{"compound": "Ti3S2Te4", "space_group": "No. 156", "system": "at 4 GPa", "method": "rVV10", "remark": "without LO-TO splitting", "highest-frequency Γ mode without LO–TO splitting [1/cm]": 331}
{"compound": "LaYMn2Ru2P4", "space_group": "No. 21", "method": "DFT (r2SCAN)", "remark": "without LO-TO splitting", "highest-frequency Γ mode without LO–TO splitting [1/cm]": 449}
{"compound": "W2IrPt", "space_group": "P4/mmm", "method": "PET-OMat-S (machine-learned potential)", "remark": "without LO-TO splitting", "highest-frequency Γ mode without LO–TO splitting [1/cm]": 188}
{"compound": "ordered Sn0.3Ge0.7", "space_group": "No. 160", "method": "DFT-PBEsol", "remark": "without LO-TO splitting", "highest-frequency Γ mode without LO–TO splitting [1/cm]": 260}
{"compound": "TlNaTeBr4Cl2", "space_group": "No. 5", "method": "DFT-PBEsol", "remark": "without LO-TO splitting", "highest-frequency Γ mode without LO–TO splitting [1/cm]": 239}
{"compound": "L12 Ni3Fe", "space_group": "No. 221", "system": "biaxial ε_∥ = +2.4%, (001) plane", "method": "hybrid DFT (HSE06)", "remark": "without LO-TO splitting", "highest-frequency Γ mode without LO–TO splitting [1/cm]": 299}
{"compound": "CsBa2O6At", "space_group": "No. 148", "system": "same cell size and shape as RbBa2O6At", "method": "HISS", "remark": "without LO-TO splitting", "highest-frequency Γ mode without LO–TO splitting [1/cm]": 728}
{"compound": "Ag2CdSiS4", "space_group": "Pmn21", "system": "+1.2% biaxial strain in the (010) plane", "method": "DFT-PBEsol", "remark": "without LO-TO splitting", "highest-frequency Γ mode without LO–TO splitting [1/cm]": 508}
{"compound": "CsMgSbBr6", "space_group": "No. 149", "method": "DFT (LDA)", "remark": "without LO-TO splitting", "highest-frequency Γ mode without LO–TO splitting [1/cm]": 261}
{"compound": "Ti2GaN", "space_group": "No. 166", "system": "at 10 GPa", "method": "hybrid DFT (HSE06)", "remark": "without LO-TO splitting", "highest-frequency Γ mode without LO–TO splitting [1/cm]": 655}
{"compound": "ordered InAs0.25P0.75", "space_group": "No. 221", "system": "+2% [110] uniaxial strain, lateral dimensions fixed", "method": "PET-OMat-S (machine-learned potential)", "remark": "without LO-TO splitting", "highest-frequency Γ mode without LO–TO splitting [1/cm]": 217}
{"compound": "SnS2", "space_group": "Fd-3m", "system": "+5.4% shear strain between [001] and [110]", "method": "DFT-PBEsol", "remark": "without LO-TO splitting", "highest-frequency Γ mode without LO–TO splitting [1/cm]": 324, "experimental value": "unstrained SnS2 (P-3m1): highest zone-centre phonon = 339 cm⁻¹ (single crystal, room-temperature far-infrared reflectivity)"}
{"compound": "Y2VPO8", "space_group": "No. 119", "method": "DFT (r2SCAN)", "remark": "without LO-TO splitting", "highest-frequency Γ mode without LO–TO splitting [1/cm]": 1031}
{"compound": "BeCd2Zn2Te5", "space_group": "No. 160", "system": "same cell size and shape as BeHg2Zn2Te5", "method": "PET-OMat-S (machine-learned potential)", "remark": "without LO-TO splitting", "highest-frequency Γ mode without LO–TO splitting [1/cm]": 460}
{"compound": "ScAlTa2O8", "space_group": "No. 65", "method": "MACE-MPA-0 (machine-learned potential)", "remark": "without LO-TO splitting", "highest-frequency Γ mode without LO–TO splitting [1/cm]": 784}
{"compound": "BaAu2", "space_group": "P6/mmm", "method": "hybrid DFT (HSE06)", "remark": "without LO-TO splitting", "highest-frequency Γ mode without LO–TO splitting [1/cm]": 100}
{"compound": "SrMg3SnN4", "space_group": "No. 8", "method": "DFT (r2SCAN)", "remark": "without LO-TO splitting", "highest-frequency Γ mode without LO–TO splitting [1/cm]": 714}
{"compound": "Hf3In2Al", "space_group": "No. 123", "method": "MACE-MPA-0 (machine-learned potential)", "remark": "without LO-TO splitting", "highest-frequency Γ mode without LO–TO splitting [1/cm]": 258}
{"compound": "Ag2NaAsSe4", "space_group": "No. 82", "system": "same cell size and shape as Ag2CuAsSe4", "method": "DFT (r2SCAN)", "remark": "without LO-TO splitting", "highest-frequency Γ mode without LO–TO splitting [1/cm]": 293}
{"compound": "CaAgCuSi2", "space_group": "No. 119", "system": "at 4.5 GPa", "method": "PET-MAD-S 1.6 (machine-learned potential)", "remark": "without LO-TO splitting", "highest-frequency Γ mode without LO–TO splitting [1/cm]": 467}
{"compound": "FeB", "space_group": "No. 187", "system": "biaxial ε_∥ = +2.25%, (11-20) plane", "method": "DFT (r2SCAN)", "remark": "without LO-TO splitting", "highest-frequency Γ mode without LO–TO splitting [1/cm]": 594}
{"compound": "ordered Sn0.5Ge0.4Si0.1", "space_group": "No. 44", "system": "[001], [100] shear strain component = +0.75%", "method": "PET-MAD-S 1.6 (machine-learned potential)", "remark": "without LO-TO splitting", "highest-frequency Γ mode without LO–TO splitting [1/cm]": 335}
{"compound": "Ba2CdTeO6", "space_group": "No. 148", "system": "biaxial ε_∥ = +1.2%, (0001) plane", "method": "r2SCAN+D3(BJ)-ATM", "remark": "without LO-TO splitting", "highest-frequency Γ mode without LO–TO splitting [1/cm]": 716, "experimental value": "unstrained Ba2CdTeO6 (Fm-3m): highest zone-centre phonon = 745 cm⁻¹ (powder, Raman)"}
{"compound": "Ca4Fe", "space_group": "No. 221", "system": "same cell size and shape as Ca4Pt", "method": "PET-OMat-S (machine-learned potential)", "remark": "without LO-TO splitting", "highest-frequency Γ mode without LO–TO splitting [1/cm]": 223}